NaYbSe2 in R-3m (-3% uniaxial strain along [1-100], other dimensions held) was studied in PBE (remark: without LO-TO splitting), where its top zone-centre optical mode equals 189 1/cm. When unstrained NaYbSe2 (R-3m) is measured, the highest zone-centre phonon is 172.8 cm⁻¹ (single crystal, 3.3 K, Raman). Sc2GaAlO6 in R3 was studied in SevenNet-0 (machine-learned potential) (remark: without LO-TO splitting), where its top zone-centre optical mode equals 658 1/cm. Within rev-vdW-DF2, Sn2OH2 in C2/m (remark: without LO-TO splitting) is found to have a top zone-centre optical mode of 1202 1/cm. Within GFN1-xTB (tight binding), anti-CdI2-type Ti2O in P-3m1 (-4.5% biaxial strain in the (0001) plane) (remark: without LO-TO splitting) is found to have a top zone-centre optical mode of 354 1/cm. Within PBE+D3(BJ), 1T-hafnium disulfide in P-3m1 (ε_biax = -1.5% in the (0001) plane, all other strains zero) (remark: without LO-TO splitting) is found to have a top zone-centre optical mode of 343 1/cm. When unstrained HfS2 (P-3m1) is measured, the highest zone-centre phonon is 336 cm⁻¹ (single crystal, Raman scattering). A 2D form of CuSnO2 (biaxial strain ε∥ = +2.4%) was studied in r2SCAN (remark: without LO-TO splitting), where its top zone-centre optical mode equals 510 1/cm. Within PBE, GaAlSb2 in P3m1 (remark: without LO-TO splitting) is found to have a top zone-centre optical mode of 307 1/cm. Within PET-OMAD-S (machine-learned potential), fluorite-type Al2Cu (-3% (001) biaxial strain) (remark: without LO-TO splitting) is found to have a top zone-centre optical mode of 326 1/cm. Within PET-OMat-S (machine-learned potential), In2GaAlSb4 in R3m (remark: without LO-TO splitting) is found to have a top zone-centre optical mode of 300 1/cm. Li3Bi (lithium bismuthide) in P63/mmc (under uniaxial strain of +0.8% in the [11-20] direction) was studied in PBEsol (remark: without LO-TO splitting), where its top zone-centre optical mode equals 405 1/cm. Within LDA, PtInAl in F-43m (ε_biax = +3.6% in the (001) plane, all other strains zero) (remark: without LO-TO splitting) is found to have a top zone-centre optical mode of 210 1/cm. AgCl (silver chloride) in P63mc was studied in PBEsol (remark: without LO-TO splitting), where its top zone-centre optical mode equals 211 1/cm. As measured, AgCl (Fm-3m) has a highest zone-centre phonon of 105 cm⁻¹ (290 K, far-infrared reflection). SnSi3C4 in R3m was studied in SevenNet-0 (machine-learned potential) (remark: without LO-TO splitting), where its top zone-centre optical mode equals 866 1/cm. Within Stillinger-Weber (force field), 6H-ZnS in P63mc (remark: without LO-TO splitting) is found to have a top zone-centre optical mode of 474 1/cm. Experimentally, ZnS (F-43m) has a highest zone-centre phonon of 278 cm⁻¹ (at 16 K, by Raman scattering). Cd2SSe in P3m1 was studied in LDA (remark: without LO-TO splitting), where its top zone-centre optical mode equals 270 1/cm. ZrTi2N3 in I4/mmm (-2% biaxial strain in the (001) plane) was studied in PBEsol (remark: without LO-TO splitting), where its top zone-centre optical mode equals 662 1/cm.